DFT results

barium zirconate [I4/mcm], Ti dopant on a Ba site (Ti_Ba), 1/6 substitution by HSE03 -> calculated widest DOS gap near the Fermi level E_F 2.723 eV, calculated E_gap (HOMO-LUMO) 1.464 eV, net spin magnetisation per cell 2 μ_B, max. atomic spin moment m_s 1.388 μ_B [expt.: undoped BaZrO3 (Pm-3m): band gap 4.93 eV (powder, diffuse reflectance)]
HfTiSi₂O₈ [P3], neutral O monovacancy (V_O) (site 3 of 4), supercell size: 36 atoms by GGA-PBEsol -> calculated widest DOS gap near the Fermi level E_F 3.042 eV, calculated E_gap (HOMO-LUMO) 3.042 eV
Cs₃ZnH₅ [I4/mcm], Ga dopant on a Zn site (Ga_Zn), 1/4 substitution by HSE -> calculated widest DOS gap near the Fermi level E_F 3.390 eV, calculated E_gap (HOMO-LUMO) 0.000 eV
ZnIn₂MnO₆ [R3] by evGW@r2SCAN -> calculated widest DOS gap near the Fermi level E_F 3.972 eV, calculated E_gap (HOMO-LUMO) 3.972 eV
YSiO [R3̄m] by HSE -> calculated widest DOS gap near the Fermi level E_F 1.149 eV, calculated E_gap (HOMO-LUMO) 1.149 eV
ZnN₂F₂ [C2/m] by HSE06+D3(BJ) -> calculated widest DOS gap near the Fermi level E_F 7.282 eV, calculated E_gap (HOMO-LUMO) 7.282 eV
In₂GaBP₄ [Pm], neutral Ga antisite on the In site (Ga_In) (site 1 of 2), supercell size: 32 atoms by GGA-PBEsol -> calculated widest DOS gap near the Fermi level E_F 0.307 eV, calculated E_gap (HOMO-LUMO) 0.307 eV
Hf2Sn2Ge4SO15 [Cm], middle pair by mBEEF -> calculated widest DOS gap near the Fermi level E_F 1.162 eV, calculated E_gap (HOMO-LUMO) 1.162 eV
triclinic CuWO4 [P-1], Sc substituting for Cu, 1 in 4 by r²SCAN (remark: not the ground state) -> calculated widest DOS gap near the Fermi level E_F 1.137 eV, calculated E_gap (HOMO-LUMO) 0.000 eV [expt.: undoped CuWO4 (P-1): band gap 2.25 eV]
In₄TeSe₂S [Pm] by HSE06+D3(BJ) -> calculated widest DOS gap near the Fermi level E_F 1.014 eV, calculated E_gap (HOMO-LUMO) 1.014 eV
lanthanum copper oxytelluride [P4/nmm] by evGW@r2SCAN -> calculated widest DOS gap near the Fermi level E_F 2.917 eV, calculated E_gap (HOMO-LUMO) 2.917 eV [expt.: band gap 2.31 eV (298 K, bulk sample)]
SnHgSe₂ [R3m], neutral Sn antisite on the Hg site (Sn_Hg), supercell size: 28 atoms by HSE06+D3(BJ) -> calculated widest DOS gap near the Fermi level E_F 0.913 eV, calculated E_gap (HOMO-LUMO) 0.913 eV